CCoGeSc2 (C2/m, monoclinic) / r2SCAN+rVV10 / electronic DOS in a window of about ±0.2 eV centered on the Fermi energy 0.533 states/eV per atom
GeHgS (P3m1, trigonal) / r2SCAN / median optical transition energy 3.330 eV
scheelite-type BaO4W, shear strain of +6.75% between the [001] and [110] directions / r2SCAN / E(ε) − E(0) 6.815 meV/atom / shear stress σs 1.887 GPa
Ge2Hf2Zr (P4/mbm, tetragonal) / HSE06 / electronic DOS in a window of about ±0.2 eV centered on the Fermi energy 0.535 states/eV per atom
CGa2V6 (P4/mmm, tetragonal) / PET-OMat-S (machine-learned potential) / C44 93.28 GPa / Poisson's ratio (Voigt–Reuss–Hill average) 0.336 / longitudinal acoustic velocity (polycrystalline average) 6.335 km/s / aggregate shear-wave velocity VS 3.148 km/s / Debye temperature ΘD from the average sound velocity 448.1 K
Cu12FeIn3 (P4/mmm, tetragonal) / r2SCAN / mass density 9.058 g/cm^3 / mean NN distance 2.614 Å / lattice constant a 3.813 Å / lattice parameter c 14.66 Å / average nearest-neighbor distance at the 12-coordinate Cu site 2.663 Å
Co3Ni (P63/mmc, hexagonal) / PET-OMat-S (machine-learned potential) / formation energy from the elements -0.02 eV/atom
Hg2Mg2SSe3 (P3m1, trigonal) / r2SCAN / bulk modulus B 52 GPa
CuGaSnSe4 (I-4), -2% biaxial strain in the (001) plane / HSE06 / calculated lowest direct bandgap 1.503 eV / E(ε) − E(0) 3.602 meV/atom / half-trace of the in-plane stress tensor (compression negative) -1.087 GPa
Al4CoCuTa2 (R-3m, rhombohedral) / r2SCAN / atomic volume 14.5 Å³/atom
NaBaPbNbO6 (F-43m) / HSE06 (remark: doubtful) / harmonic average of the effective mass of holes over crystal directions 1.451 m_e
benzene I (C6H6), +2.25% (010) biaxial strain / HSE06+D3(BJ) / calculated lowest direct bandgap 5.452 eV / harmonic average of the effective mass of holes over crystal directions 2.294 m_e / E(ε) − E(0) 0.291 meV/atom / half-trace of the in-plane stress tensor (compression negative) 0.208 GPa; vs observed: unstrained C6H6 (Pbca): band gap = 7.6 eV (lower end of the quoted range of measured gaps)
C2H12B2N2 (P21/c) / HSE06+BSE / binding energy Eb of the lowest-energy direct exciton 1.388 eV / lowest dipole-allowed exciton energy 6.429 eV / index of refraction n at a wavelength of 589 nm accounting for electron-hole attraction 1.744
Bi9Cd4Sr9 (Pbam, orthorhombic), +2% biaxial (010) strain at constant perpendicular cell length / optB88-vdW / electronic DOS in a window of about ±0.4 eV centered on the Fermi energy 0.319 states/eV per atom / E(ε) − E(0) 6.393 meV/atom / half-trace of the in-plane stress tensor (compression negative) 1.331 GPa
In5As2P2Sb (P1), P1 order with 56% unlike pairs / MS1 (remark: doubtful: it includes the strain energy of another functional's geometry) / formation energy from the elements -0.20 eV/atom
β-SeSn (Cmcm, orthorhombic), pressurized to 2 GPa / HISS / calculated lowest direct bandgap 0.748 eV; vs observed: SeSn (orthorhombic (GeS-type, Pnma)) at ambient pressure: smallest direct gap = 1.07 eV (single crystal, 20 K, photoreflectance)
FeO4 (I-42m, tetragonal) / GW (G0W0@HSE06) / calculated Eg 4.32 eV
IrMo3PtRu (Amm2, orthorhombic), uniaxial strain ε = -1.2% along [001] / r2SCAN / lattice constant a 8.964 Å / b-axis length 2.775 Å / lattice parameter c 14.28 Å / mass density 14.51 g/cm^3 / mean NN distance 2.717 Å / shortest Pt–X distance (X in the first shell) 2.751 Å
Fe5NiPd3Pt (P4mm, tetragonal) / SevenNet-l3i5 (machine-learned potential) / formation energy from the elements -0.13 eV/atom
MoNZr2 (Immm, orthorhombic) / PBEsol / electronic DOS in a window of about ±0.2 eV centered on the Fermi energy 0.720 states/eV per atom / ⟨vF⟩ 3.097 10⁵ m/s
MnGe4Te5 (I4) / PBEsol+DMFT (remark: not the ground state) / highest long-lived on-site d-electron moment in the paramagnetic (PM) phase 4.734 Bohr magnetons / maximum short-time (τ = 0) d-shell moment 4.764 Bohr magnetons
Nb4Zn3 (P6/mmm, hexagonal) / PBEsol (remark: without LO-TO splitting) / highest-frequency Γ mode without LO–TO splitting 299 cm^-1
Mg2Se5Zn3 (Imm2, orthorhombic) / mTASK / conduction-band effective mass 0.23 m_e
Ba2GeSe4 (P21/m) / HSE06 / lattice constant a 7.143 Å / b-axis length 7.127 Å / lattice parameter c 9.172 Å / mass density 4.975 g/cm^3 / mean NN distance 2.612 Å / interaxial angle β in the conventional cell 108.5 °; vs observed: a = 6.996, b = 7.094, c = 9.174 Å (diffraction structure determination, on the paper's own axes)
Co5Mo (Cmmm, orthorhombic), -3% (100) biaxial strain / r2SCAN / total magnetic moment per atom 1.05 μB per atom
O2Si (Ia-3d, cubic), -1.5% (111) biaxial strain / r2SCAN (remark: without LO-TO splitting) / highest-frequency Γ mode without LO–TO splitting 1235 cm^-1; vs observed: unstrained O2Si (P42/mnm): highest zone-centre phonon = 966.2 cm⁻¹ (Raman)
AlBi2O6Ru (R-3, rhombohedral), +0.5% (0001) biaxial strain / r2SCAN / total magnetic moment per atom 0.10 μB per atom
ClFN4Sr4 (C2, monoclinic) / r2SCAN / mass density 4.047 g/cm^3 / mean NN distance 2.039 Å / lattice constant a 14.09 Å / b-axis length 4.114 Å / lattice parameter c 6.727 Å / interaxial angle β in the conventional cell 104.0 °
Al2AuPd6 (Fmmm, orthorhombic) / r2SCAN+rVV10 / formation energy from the elements -0.56 eV/atom
1T-HfSe2, uniaxial strain ε = +1.5% along [0001] / rev-vdW-DF2 / harmonic average of the effective mass of holes over crystal directions 0.240 m_e / E(ε) − E(0) 0.542 meV/atom / σ_uniaxial (tensile > 0) 0.518 GPa
AuLaO2 (Pnnm, orthorhombic), +1.5% (010) biaxial strain / HSE06 (remark: doubtful) / harmonic average of the effective mass of holes over crystal directions 0.728 m_e
B19 NbPt / vdW-DF-cx / electronic DOS in a window of about ±0.2 eV centered on the Fermi energy 0.835 states/eV per atom / ⟨vF⟩ 4.239 10⁵ m/s